{"formula": "orthorhombic platinic oxide", "sg": "Cmce", "xc": "HSE06", "theoretical band-gap energy [eV]": 3.02, "experiment": "PtO2 (P-3m1): band gap 1.8 eV (nanostructure, quoted from Jin et al.)"}
{"formula": "Ge3SiS8", "sg": "Cc", "xc": "r²SCAN", "electronic part of the relative permittivity at the r²SCAN level": 4.93}
{"formula": "cubic CoGaGe", "sg": "F-43m", "xc": "r²SCAN", "median-to-maximum ratio of the plasma frequencies along the three principal axes": 1, "solar absorptance of a flat surface [%]": 38, "visible light transmittance of a film 10 nm thick [%]": 30, "−Re(ε)/Im(ε) at a wavelength of 555 nm": 0.00, "R(555 nm) [%]": 47, "reflectance contrast between polarisations at 555 nm [points]": 0}
{"formula": "monoclinic BaSiC", "sg": "P2", "xc": "r²SCAN", "formation energy per atom [eV per atom]": -0.23}